Crystal & Space group & System & Theory & Remark & Result & experiment \\
\hline
HfZrS3Se & Cm & - & rVV10 & doubtful & CBM effective mass 0.64 m_0 & - \\
ZnGa2O4 spinel & - & - & r²SCAN & - & mean atomic volume 10.3 Å3/atom & - \\
Li7 Sb1 & P-6m2 & constrained to the Mg7Sb lattice & HSE06 & - & density of states N(E) averaged over approximately EF ± 0.2 eV 0.216 states/eV per atom & - \\
Ag1 Al1 Se2 & R-3m & - & HSE06 & - & mean atomic volume 23.3 Å3/atom & Ag1 Al1 Se2 (I-42d): volume = 23.83 Å³/atom (diffraction) \\
Al1 Mg2 Pt1 & P63/mmc & - & r2SCAN-L & - & mean atomic volume 17.6 Å3/atom & - \\
2Ha-TaSe2 & - & +1.6% strain along the [1-100] axis, no transverse cell relaxation & SCAN & - & density of states N(E) averaged over approximately EF ± 0.2 eV 0.795 states/eV per atom & - \\
As5 In7 P2 & R3m & - & PET-OMAD-S (machine-learned potential) & - & lowest zone-centre optic mode frequency (negative when imaginary) 24.95 1/cm; direction-averaged lattice contribution to the thermal conductivity at room temperature 18.13 W m⁻¹ K⁻¹; phonon thermal conductivity perpendicular to the c-axis at room temperature 18.81 W m⁻¹ K⁻¹; c-axis lattice thermal conductivity at room temperature 16.77 W m⁻¹ K⁻¹; mean κ_lat of the monoisotopic crystal at room temperature 18.16 W m⁻¹ K⁻¹ & - \\
Si2 Sn1 Sr2 & P2/m & - & vdW-DF3-opt2 & - & mean atomic volume 26.5 Å3/atom & - \\
Ga1 Pt1 Zn2 & P4/mmm & - & r²SCAN & - & formation energy per atom -0.35 eV/atom & - \\
ordered Cd0.5Hg0.5S0.25Se0.25Te0.5 & Cmm2 & - & PET-OMAD-S (machine-learned potential) & - & lowest zone-centre optic mode frequency (negative when imaginary) 14.04 1/cm & - \\
Au1 In2 Zr1 & P4/mmm & - & HSE06 & - & lowest zone-centre optic mode frequency (negative when imaginary) 57.14 1/cm & - \\
F6 K2 Pd1 & P-3m1 & - & PBEsol & - & lowest zone-centre optic mode frequency (negative when imaginary) 52.44 1/cm; ⟨ε∞⟩ 2.516; long-wavelength index of refraction (isotropic average) 1.586; extraordinary minus ordinary refractive index -0.055 & - \\
NaBZrO4 & I-4 & - & HISS & - & K0 57 GPa & - \\
Ca1 Ga2 N4 Si1 & I-42m & - & r²SCAN & - & a-axis lattice constant 4.930 Å; c 7.718 Å; mass density 4.669 g/cm3; mean nearest-neighbour (NN) spacing 1.876 Å & - \\
Nb2 V1 & I4/mmm & - & HISS & - & mean atomic volume 16.3 Å3/atom & - \\
C1 Ge3 & R-3m & (0001) biaxial strain, ε = +2.4% & r²SCAN & without LO-TO splitting & highest phonon wavenumber at q = 0 (without LO–TO splitting) 638 1/cm & - \\